1. K4H2ClBr [P2/m]: r2SCAN+D3(BJ) (remark: without LO-TO splitting) maximum zone-center phonon frequency (no LO-TO splitting) 641 cm-1
2. Mg2Cd3S4Se [Imm2]: PET-MAD-S 1.6 (machine-learned potential) (remark: without LO-TO splitting) maximum zone-center phonon frequency (no LO-TO splitting) 371 cm-1
3. Hf3TiC2N2 [P4/mmm]: PET-OMat-S (machine-learned potential) (remark: without LO-TO splitting) maximum zone-center phonon frequency (no LO-TO splitting) 678 cm-1
4. YGaO2Te [P4mm]: SevenNet-0 (machine-learned potential) (remark: without LO-TO splitting) maximum zone-center phonon frequency (no LO-TO splitting) 439 cm-1
5. Mg2CdHg4S7 [R3m], (0001) in-plane biaxial strain of +1.5%, no out-of-plane cell relaxation: DFT-HSE06 (remark: without LO-TO splitting) maximum zone-center phonon frequency (no LO-TO splitting) 372 cm-1
6. ScPdNiIn [F-43m]: DFT-HSE06 (remark: without LO-TO splitting) maximum zone-center phonon frequency (no LO-TO splitting) 222 cm-1
7. dolomite CaMgC2O6 [R-3], +0.5% strain applied along the [0001] axis: DFT-PBEsol (remark: without LO-TO splitting) maximum zone-center phonon frequency (no LO-TO splitting) 1441 cm-1; vs measured: unstrained CaMgC2O6 (R-3): highest zone-centre phonon 1441 cm⁻¹ (295 K, Raman)
8. Ti2TaNbN4 [P3m1]: DFT-PBEsol (remark: without LO-TO splitting) maximum zone-center phonon frequency (no LO-TO splitting) 655 cm-1
9. Ti4C2SbTe [P-6m2]: DFT-PBEsol (remark: without LO-TO splitting) maximum zone-center phonon frequency (no LO-TO splitting) 595 cm-1
10. Nb2Ni [Fmmm]: DFT-PBEsol (remark: without LO-TO splitting) maximum zone-center phonon frequency (no LO-TO splitting) 236 cm-1
11. Sn2S3Te [P-3m1], ε_biax = +0.5% in the (0001) plane: r2SCAN+D3(BJ) (remark: without LO-TO splitting) maximum zone-center phonon frequency (no LO-TO splitting) 310 cm-1
12. delafossite LaCuO2 [R-3m], +2.4% biaxial strain in the (0001) plane, other dimensions held: PET-OMAD-S (machine-learned potential) (remark: without LO-TO splitting) maximum zone-center phonon frequency (no LO-TO splitting) 599 cm-1; vs measured: unstrained LaCuO2 (3-layer polytype, R-3m): highest zone-centre phonon 652 cm⁻¹ (powder, Raman)
13. Li2LaInO4 [I-42m]: HSEsol (remark: without LO-TO splitting) maximum zone-center phonon frequency (no LO-TO splitting) 567 cm-1
14. Cs2RbIrO6 [Fm-3m]: DFT-r2SCAN (remark: without LO-TO splitting) maximum zone-center phonon frequency (no LO-TO splitting) 783 cm-1
15. CdSn [Pm-3m], fixed InSn cell: DFT-PBEsol (remark: without LO-TO splitting) maximum zone-center phonon frequency (no LO-TO splitting) 73 cm-1
16. GaAl2As2P [Cm]: DFT-r2SCAN (remark: without LO-TO splitting) maximum zone-center phonon frequency (no LO-TO splitting) 420 cm-1
17. NiGaO3 [P63/mmc], ε_biax = -1% in the (11-20) plane: DFT-PBEsol (remark: without LO-TO splitting) maximum zone-center phonon frequency (no LO-TO splitting) 723 cm-1
18. SrCaO2 [P4/mmm]: DFT (LDA) (remark: without LO-TO splitting) maximum zone-center phonon frequency (no LO-TO splitting) 393 cm-1
19. SiSSe [Ima2]: PBEsol+D3 (remark: doubtful: it relaxed to a cell whose proportions differ from the given one's by over 8%; without LO-TO splitting) maximum zone-center phonon frequency (no LO-TO splitting) 576 cm-1
20. AgSn2 [Fm-3m]: DFT-HSE06 (remark: without LO-TO splitting) maximum zone-center phonon frequency (no LO-TO splitting) 116 cm-1
21. TaNbPt4Al6 [I4/mmm]: PET-OMat-S (machine-learned potential) (remark: without LO-TO splitting) maximum zone-center phonon frequency (no LO-TO splitting) 330 cm-1
22. SnGe2STe2 [P3m1], pressure: 1 GPa: DFT-r2SCAN (remark: without LO-TO splitting) maximum zone-center phonon frequency (no LO-TO splitting) 220 cm-1
23. sphalerite ZnSe, +1.5% strain applied along the [110] axis: LDA+U (remark: without LO-TO splitting) maximum zone-center phonon frequency (no LO-TO splitting) 219 cm-1; vs measured: unstrained ZnSe (zincblende, F-43m): highest zone-centre phonon 207 cm⁻¹ (Raman scattering)
24. InAlPAs [Pmm2], -1.5% strain applied along the [001] axis: PET-MAD-S 1.6 (machine-learned potential) (remark: without LO-TO splitting) maximum zone-center phonon frequency (no LO-TO splitting) 416 cm-1
25. Be3Zn3S2Se4 [Cm]: SevenNet-l3i5 (machine-learned potential) (remark: without LO-TO splitting) maximum zone-center phonon frequency (no LO-TO splitting) 565 cm-1
26. epsilon-TiO, ε_biax = -2.4% in the (10-10) plane: DFT-HSE06 (remark: without LO-TO splitting) maximum zone-center phonon frequency (no LO-TO splitting) 629 cm-1
27. BaSr2MgSi2O8 [P-3m1], fixed BaCa2MgSi2O8 cell: DFT-r2SCAN (remark: without LO-TO splitting) maximum zone-center phonon frequency (no LO-TO splitting) 1065 cm-1
28. Cu5Sn [C2/m]: DFT-r2SCAN (remark: without LO-TO splitting) maximum zone-center phonon frequency (no LO-TO splitting) 232 cm-1
29. GeCu2O4 [C2/c], under uniaxial strain of +2.4% in the [100] direction, other dimensions fixed: DFT-HSE06 (remark: without LO-TO splitting) maximum zone-center phonon frequency (no LO-TO splitting) 792 cm-1
30. Ba2Sb2O7 [Imma]: MACE-MPA-0 (machine-learned potential) (remark: without LO-TO splitting) maximum zone-center phonon frequency (no LO-TO splitting) 703 cm-1
31. Ag4SnSb [P4mm]: DFT-r2SCAN (remark: without LO-TO splitting) maximum zone-center phonon frequency (no LO-TO splitting) 144 cm-1
32. HgGa2Se4 [P-42m]: DFT-r2SCAN (remark: without LO-TO splitting) maximum zone-center phonon frequency (no LO-TO splitting) 264 cm-1